{"compound": "TaMoN2", "space_group": "P63/mmc", "method": "PBE", "DOS near EF (about ±0.4 eV) [states/eV per atom]": 0.287}
{"compound": "sphalerite (ZnS)", "system": "(110) slab, slab thickness = 11.4 Å", "method": "PBE", "CBM depth below vacuum [eV]": 3.58, "measured": "electron affinity = 3.8 eV ((110) face, photoemission ionisation energy minus band gap)"}
{"compound": "ilmenite MgTiO₃", "system": "(0001) slab, slab thickness = 4.6 Å", "method": "PET-OMAD-S (machine-learned potential)", "surface energy [J/m^2]": 1.16}
{"compound": "cubic ZrN", "system": "neutral C interstitial (Cᵢ), 54-atom host supercell", "method": "r2SCAN", "DOS near EF (about ±0.4 eV) [states/eV per atom]": 0.293}
{"compound": "TiSnSSe₃", "space_group": "Pm", "method": "r2SCAN+D3(BJ)", "DOS near EF (about ±0.4 eV) [states/eV per atom]": 0.249}
{"compound": "GaAlSe3", "space_group": "Cm", "method": "r2SCAN", "remark": "doubtful: it includes the strain energy of another functional's geometry", "ΔEf [eV per atom]": -0.74}
{"compound": "ordered In₀.₅Ga₀.₅P₀.₅As₀.₅", "space_group": "Pmm2", "system": "neutral As on the P site (As(P)), 32-atom supercell, referenced to the pure elements", "method": "MACE-MPA-0 (machine-learned potential)", "defect formation enthalpy ΔHf [eV]": 0.04}
{"compound": "ordered Al₀.₅Ga₀.₅As₀.₇₅Sb₀.₂₅", "space_group": "Pmm2", "method": "PBEsol", "atomic volume [Å³/atom]": 24.3}
{"compound": "simple cubic Ge", "system": "(001) slab, slab thickness = 10.8 Å", "method": "PBE", "mean nearest-neighbor separation [Å]": 2.611, "film thickness (nucleus to nucleus) [Å]": 7.893, "separation of the closest pair of atoms [Å]": 2.611}
{"compound": "α-quartz SiO₂", "space_group": "P3₂21", "system": "(0001) slab, slab thickness = 5.5 Å", "method": "PBEsol", "mean nearest-neighbor separation [Å]": 1.576, "film thickness (nucleus to nucleus) [Å]": 4.482, "separation of the closest pair of atoms [Å]": 1.521}
{"compound": "ordered Zr₀.₅Ti₀.₅S", "space_group": "P4mm", "system": "(110) slab, slab thickness = 4.9 Å", "method": "PBEsol", "E_vac − EF [eV]": 3.44}
{"compound": "α-Si₃N₄", "system": "Ge-on-N substitution (Ge(N)) (site 4 of 4), substituted fraction x = 1/16", "method": "r2SCAN", "total spin magnetic moment of the cell [Bohr magnetons]": 1, "maximum local spin moment [Bohr magnetons]": 0.346}